Computed values

## ScRhAu$_{2}$ (space group #123)
SCAN results
volume: 16.2 A^3/atom

## IrPS (space group #198)
PET-OMat-S+D3(BJ) (machine-learned potential) results
volume: 14.9 A^3/atom

## ZnAt2 (space group P-3m1)
r2SCAN+rVV10 results
volume: 34.7 A^3/atom

## InGaAl2P4 (space group Amm2)
LDA results
volume: 21.2 A^3/atom

## LaRh$_{2}$Zn$_{3}$ (space group #191), +1% uniaxial strain along [1-100]
PET-MAD-S 1.6 (machine-learned potential) results
volume: 17.4 A^3/atom

## MgCd3Se2Te2 (space group Amm2)
LDA results
volume: 29.4 A^3/atom

## InGa$_{7}$Se$_{6}$S$_{2}$ (space group #156), +1% uniaxial strain along [11-20]
r2SCAN+D3(BJ) results
volume: 24.5 A^3/atom

## rutile MgF2 (space group P42/mnm), started as Pnnm
r²SCAN results
volume: 10.7 A^3/atom
experiment: volume = 10.87 Å³/atom (diffraction)